Pd2ZrHf3 (P4mm) / r2SCAN / electrical resistivity at 300 K 20.9 micro-ohm cm
ZnAuPd (I4mm) / PET-OMAD-S (machine-learned potential) / volume per atom 14.8 Å³ per atom
ScGa5InN7 (R3m) / SCAN / theoretical bandgap 1.31 eV
Sc3Y2GaN6 (P-6m2) / PET-MAD-S 1.6+D3(BJ) (machine-learned potential) / compression modulus 144 GPa
AuPtNb2 (Cmmm) / PBEsol / formation energy -0.41 eV per atom
Zn3Be3S4Te2 (P3m1) / PET-OMat-S (machine-learned potential) / compression modulus 65 GPa
GeBiTe3 (R-3), +4.5% strain along [1-100], no Poisson relaxation / HSE06+D3(BJ) / theoretical bandgap 0.54 eV
Mg2Sb2O7 (C2/m) / PBEsol+D3(BJ) / theoretical bandgap 2.29 eV
SrCsCO3F (P-6m2), (11-20) in-plane biaxial strain of -0.75% / PBEsol / lowest Γ-point phonon frequency excluding acoustic modes (imaginary reported as negative) 89.01 1/cm / ⟨ε∞⟩ 2.620 / directionally averaged long-wavelength refractive index 1.619
AgSn3 (R-3m) / PBEsol / formation energy 0.06 eV per atom
antiperovskite ZnCu3N / HSE06 / average DOS within approximately ±0.2 eV of the Fermi level 0.286 states/eV per atom
TiMoPd (P4/nmm) / PET-OMAD-S (machine-learned potential) / compression modulus 183 GPa
ZnGa2GeO6 (R3) / SevenNet-0 (machine-learned potential) / lowest Γ-point phonon frequency excluding acoustic modes (imaginary reported as negative) 101.4 1/cm
Ga3AuSc4 (P4/mmm) / PET-MAD-S 1.6 (machine-learned potential) / compression modulus 80 GPa
CdCa2Se3 (Immm) / LDA / compression modulus 51 GPa
SrMn2Sb2 (P-3m1), -1% biaxial strain in the (0001) plane / r2SCAN (remark: not the ground state; doubtful: it relaxed to a cell whose proportions differ from the given one's by over 8%; without LO-TO splitting) / highest-frequency Γ mode without LO–TO splitting 179 1/cm
AlCuTa (I4mm) / HSE03+SOC / theoretical bandgap 0.00 eV
Zn3MgS2Se2 (R3m), [0001] axis strained uniaxially by +1% / PBEsol (remark: without LO-TO splitting) / highest-frequency Γ mode without LO–TO splitting 370 1/cm
Ru2LaZnGe2 (P4mm) / PBEsol / in-plane ρλ product 21.89 10⁻¹⁶ Ω m² / ρ0λ along c 30.05 10⁻¹⁶ Ω m² / Hill-averaged Poisson ratio 0.398
ZnCdMgS3 (P63mc) / PBEsol / static εr 8.5
UAg2O4 (I4/mmm) / r2SCAN / volume per atom 15.4 Å³ per atom
ZnMgSe2 (P-4m2), under 1 GPa / PET-OMat-S (machine-learned potential) / volume per atom 24.8 Å³ per atom
orthorhombic BeSiN2 (Pna21) / HISS / volume per atom 8.2 Å³ per atom [experimental value: volume 8.36 Å³/atom (diffraction)]
Ga3In4P3As4 (R3m) / PBEsol / volume per atom 24.6 Å³ per atom
Sn2SrTeS2 (C2) / r2SCAN (remark: doubtful: the cells may differ in a second way, such as a distortion that only some of them made, so their differences needn't come from the stated change) / ⟨ε∞⟩ 17.62
ZnHgCdS3 (Pmm2) / PBEsol / theoretical Eg (direct) 0.600 eV
BaSrH3I (C2/m) / optB88-vdW (remark: doubtful: it includes the strain energy of another functional's geometry) / formation energy -1.07 eV per atom
NbAuAl (P63/mmc) / MACE-MPA-0 (machine-learned potential) / elastic stiffness coefficient c44 64.07 GPa / Hill-averaged Poisson ratio 0.339 / longitudinal wave velocity of the polycrystalline aggregate 4.592 km/s / polycrystalline shear wave velocity 2.265 km/s / Debye temperature from elastic constants 295.6 K
In2Ga2AsSb3 (Pm) / PET-OMat-S (machine-learned potential) / formation energy -0.13 eV per atom
InGaSSe (P3m1), +1.5% biaxial strain in the (0001) plane, other dimensions held / CAM-B3LYP / theoretical Eg (direct) 3.587 eV
SnSi5 (I-4m2) / LDA / theoretical bandgap 0.20 eV
inverse Heusler CoFe2Si (F-43m), (001) in-plane biaxial strain of +0.75% / HISS (remark: doubtful: the run may have ended in a false, metastable or unconverged electronic or spin state) / lowest Γ-point phonon frequency excluding acoustic modes (imaginary reported as negative) -541.6 1/cm